DFT results

SnSc2Te4 [F222]; SevenNet-l3i5 (machine-learned potential); volume: 31.8 Å³ per atom
MoRu4Al3 [I4/mmm]; DFT (r2SCAN); volume: 13.6 Å³ per atom
Ca4S3OCl4 [C2]; HSE06+D3; volume: 22.8 Å³ per atom
Sc4Pd4SnPb [P4/m]; DFT (r2SCAN); volume: 19.3 Å³ per atom
Cu2CdSnS4 [C2]; DFT (r2SCAN); volume: 21.2 Å³ per atom
Hf2ZrSe4 [P1]; PET-MAD-S 1.6 (machine-learned potential); volume: 22.2 Å³ per atom
Ba2CaMoO6 [C2/m]; DFT-PBEsol; volume: 14.5 Å³ per atom; vs measured: Ba2CaMoO6 (Fm-3m): volume 14.71 Å³/atom (diffraction)
Pd2PtNi5 [Cmmm]; DFT-PBEsol; volume: 12.1 Å³ per atom
Ta6Mo3W2Co [Immm]; HSE12; volume: 16.2 Å³ per atom
Zr3MoW [Cmcm]; DFT-PBEsol (remark: doubtful: it relaxed to a cell whose proportions differ from the given one's by over 8%); volume: 19.0 Å³ per atom
Ce2GeCl2 [P-3m1]; r2SCAN+D3(BJ) (remark: doubtful: the cell isn't fully relaxed); volume: 28.2 Å³ per atom
ZrV2Ge2 [P4/mbm]; PET-OMat-S (machine-learned potential); volume: 16.0 Å³ per atom
Sn6CuAg5 [R-3]; DFT-PBEsol; volume: 21.8 Å³ per atom
TiNi3Zn2 [P-3m1]; DFT (r2SCAN); volume: 12.1 Å³ per atom
RuB [I41md]; DFT (r2SCAN); volume: 10.1 Å³ per atom
Ba2SH2 [P-3m1]; DFT-PBEsol; volume: 24.8 Å³ per atom